Calculated properties

Formula  Space group  Case  Functional  Remark  Result  experiment
CsNiC$_{2}$N$_{2}$Br  I4/mmm  -  r2SCANh  -  net magnetic moment μ 0.14 μB/atom  -
cubic BaSnF6(001) surface  Fm-3m  slab thickness = 9.1 Å  PET-MAD-S 1.6 (machine-learned potential)  -  γ$_{surf}$ 0.25 J m⁻²  -
LaPd$_{4}$Sn$_{2}$  P4$_{2}$/mnm  (001) face, 10.6 Å thick film  hybrid DFT (HSE06)  -  work function φ 4.06 eV  -
PtCoMn$_{4}$  P2$_{1}$/m  -  DFT-PBEsol  doubtful  electronic DOS in a window of about ±0.4 eV centered on the Fermi energy 1.150 states/eV per atom; spin polarization near the Fermi level -5.63 %; largest local spin magnetic moment μ$_{spin}$ 2.313 μ_B  -
Mg2Cd2SeTe3  C2  neutral Mg-on-Cd antisite (next to 4 Te), 32-atom cell, from the pure elements  DFT-PBEsol  -  formation energy -0.90 eV  -
U$_{2}$O$_{2}$Te  I4/mmm  (101) face, 3.7 Å thick film  vdW-DF2  doubtful  work function φ 2.98 eV  -
Ni$_{2}$Si  Pmmn  (010) face, 5.6 Å thick film  DFT (r2SCAN)  -  electronic DOS in a window of about ±0.2 eV centered on the Fermi energy 0.641 states/eV per atom  -
CdHg$_{3}$Se$_{3}$Te  R3m  As on the Te site ($\mathrm{As_{Te}}$), 1 in every 4 substituted  r2SCAN+rVV10  doubtful  total spin magnetic moment of the cell 0.453 μ_B; largest local spin magnetic moment μ$_{spin}$ 0.061 μ_B  -
Ag$_{2}$ClI  I$\bar{4}$2d  -  PBEsol+D3(BJ)  doubtful: it relaxed to a cell whose proportions differ from the given one's by over 8%  electron effective mass m* 0.21 m₀  -
YB  Cmcm  -  DFT-PBEsol  -  theoretical bandgap 0.00 eV  -
Ba$_{2}$Ir$_{2}$S$_{3}$O  Pm  -  hybrid DFT (HSE06)  doubtful: it includes the strain energy of another functional's geometry  E$_{f}$ -1.27 eV per atom  -
Sc$_{2}$Ni$_{4}$GaGe$_{3}$  P$\bar{4}$m2  -  DFT (LDA)  -  electronic DOS in a window of about ±0.4 eV centered on the Fermi energy 0.620 states/eV per atom  -
SnTiO$_{3}$  P$\bar{1}$  vanadium on the Ti site, 1 in every 6 substituted  r2SCAN+rVV10  -  total spin magnetic moment of the cell 1 μ_B; largest local spin magnetic moment μ$_{spin}$ 0.806 μ_B  -
GeSe  C2/m  -  r2SCAN+rVV10  -  bulk modulus K 32 GPa  GeSe (Pnma): bulk modulus 37.9 GPa
Hg$_{2}$Al$_{3}$GaSe$_{4}$Te$_{4}$  C2  -  hybrid DFT (HSE06)  -  D$_{calc}$ 5.533 g/cm3; average nearest-neighbor distance ⟨d$_{NN}$⟩ 2.519 Å; length of lattice vector a 8.746 Å; unit-cell edge length b 11.26 Å; lattice parameter c 8.403 Å; β angle of the conventional unit cell 91.06 deg  -
ThTlTe$_{2}$Br  P2$_{1}$/m  -  r2SCAN+SOC  doubtful: it includes the strain energy of another functional's geometry  E$_{f}$ -1.28 eV per atom  -
CaNi5Al7  C2  Ga substituting for Al (next to 6 Al and 4 Ni), 1 in 14  hybrid DFT (HSE06)  -  electronic DOS in a window of about ±0.4 eV centered on the Fermi energy 0.330 states/eV per atom  -
CsBC2F8  P21/m  (010) surface, 7.5 Å film  DFT (r2SCAN)  -  theoretical lowest direct band-gap energy E$_{dir}$ 7.275 eV  -
Ti$_{4}$SiC$_{2}$As  P$\bar{6}$m2  (11$\bar{2}$0) face, 4.6 Å thick film  DFT-PBEsol  -  electronic DOS in a window of about ±0.2 eV centered on the Fermi energy 0.574 states/eV per atom  -
KBa4Bi3O  I4/mcm  neutral O vacancy, 36-atom cell  DFT (r2SCAN)  -  total spin magnetic moment of the cell 0.000 μ_B; largest local spin magnetic moment μ$_{spin}$ 0.071 μ_B  -
FeNi$_{6}$  R$\bar{3}$  (11$\bar{2}$0) face, 9.8 Å thick film  hybrid DFT (HSE06)  -  work function φ 4.17 eV  -
Ag$_{4}$MoWO$_{8}$  F$\bar{4}$3m  -  SCAN+rVV10  -  hole effective mass m$_{h}$* harmonically averaged over directions 2.341 m₀  -
Hf6ReW2Pt3  Cmmm  -  DFT (LDA)  doubtful: it includes the strain energy of another functional's geometry  E$_{f}$ -0.63 eV per atom  -
ZrS$_{3}$  P2$_{1}$/m  Mg on the Zr site ($\mathrm{Mg_{Zr}}$), 1 in every 8 substituted  PET-OMat-S (machine-learned potential)  doubtful: it includes the strain energy of another functional's geometry  substitutional energy 3.89 eV  -
VCrFe$_{5}$  I4mm  -  DFT (r2SCAN)  doubtful  electronic DOS in a window of about ±0.4 eV centered on the Fermi energy 0.553 states/eV per atom; spin polarization near the Fermi level -18.03 %; largest local spin magnetic moment μ$_{spin}$ 2.799 μ_B  -
MnCuGa  P$\bar{6}$2m  (10$\bar{1}$0) face, 14.1 Å thick film  hybrid DFT (HSE06)  -  electronic DOS in a window of about ±0.2 eV centered on the Fermi energy 0.292 states/eV per atom; spin polarization near the Fermi level -20.70 %; largest local spin magnetic moment μ$_{spin}$ 4.316 μ_B  -
HfNb$_{2}$Mo$_{3}$  P4/mmm  -  DFT (r2SCAN)  -  length of lattice vector a 3.236 Å; lattice parameter c 9.823 Å  -
Pt$_{4}$SSe$_{4}$Te$_{3}$  Pm  -  rVV10  -  E$_{f}$ -0.34 eV per atom  -
Y$_{5}$Ru$_{4}$Ga  P4/mmm  (101) face, 13.3 Å thick film  hybrid DFT (HSE06)  doubtful  electronic DOS in a window of about ±0.2 eV centered on the Fermi energy 0.432 states/eV per atom  -
Hf$_{4}$NbN$_{5}$  I4/m  (001) face, 4.5 Å thick film  DFT (r2SCAN)  doubtful  electronic DOS in a window of about ±0.2 eV centered on the Fermi energy 0.323 states/eV per atom  -
Y3NiAlS7  P63  As substituting for S (site 3 of 3), 1 in 14  DFT (r2SCAN)  -  total spin magnetic moment of the cell 3 μ_B; largest local spin magnetic moment μ$_{spin}$ 1.205 μ_B  -
Y$_{8}$Sb$_{3}$PTe$_{4}$  R$\bar{3}$m  -  DFT-PBEsol  -  electronic DOS in a window of about ±0.4 eV centered on the Fermi energy 0.388 states/eV per atom  -